Calculated properties

[GGA-PBE] fluorite-type purple plague: lattice constant a = 6.062 Å, crystallographic density D_x = 7.483 g/cm³, mean nearest-neighbour (NN) spacing = 2.625 Å, average distance between Al and its 4 nearest neighbours = 2.625 Å [lab value: a = 6 Å (face-centred cubic), density 7.5 g/cm³ (C1)]
[PET-OMat-S (machine-learned potential)] AgMg in P4/mmm, tetragonal, substitutional Cd on the Ag site (Cd_Ag), under +1.5% of biaxial strain in the (001) plane, 1 in 16: substitution energy E_sub = 0.27 eV
[GGA-PBEsol] Cd2MnS3 in Imm2, orthorhombic, (010) surface plane, 18.1 Å film: net magnetization = 0.83 μ_B/atom
[GGA-PBE] B1 zinc oxide: lattice constant a = 4.338 Å [lab value: a = 4.28 Å (powder, energy-dispersive synchrotron X-ray diffraction)]
[PET-OMAD-S (machine-learned potential)] tantala in Pmmn, orthorhombic (remark: doubtful): volume per atom = 13.8 Å³/atom [lab value: Ta2O5 (Pmmm): volume 12.73 Å³/atom (diffraction)]
[r²SCAN] ordered Ge0.5Sn2.5N4 in Pm, monoclinic: calculated electronic band gap = 0.67 eV
[HSE06] GeMgO6Sc2 in P2_1/c, monoclinic, (010) surface plane, 10.6 Å film: ionisation energy = 7.42 eV
[GGA-PBE] AlAsInP in P3m1, trigonal, substitutional C on the As site (C_As), 1 in 9: lattice constant a = 4.053 Å, lattice parameter c = 6.745 Å, mean dopant-site bond length (CN = 4) = 2.155 Å, change in average atomic volume = -3.323 %
[PBE+D3] SnGeO4 in I41md, (110) surface, 9.4 Å film (remark: doubtful: it includes the strain energy of another functional's geometry): γ_surf = 1.05 J/m²
[PBE+D3(BJ)] CGeO2Si in C222_1, orthorhombic: average distance between Si and its 4 nearest neighbours = 1.760 Å
[r²SCAN] Al3N8V3 in P-6, hexagonal, substitutional C on the N site (C_N) (next to 3 V), 12.5% C (remark: doubtful: the average over energy may be far from the value at the Fermi level itself, and can even change the other way): electronic density of states near the Fermi level (within about 0.4 eV) = 0.104 states/eV per atom
[GGA-PBE] AgAl2Cu in Imm2, orthorhombic, (100) surface plane, 7.3 Å film: mean nearest-neighbour (NN) spacing = 2.589 Å, slab thickness d between the centres of the outermost atoms = 5.848 Å, minimum interatomic distance = 2.482 Å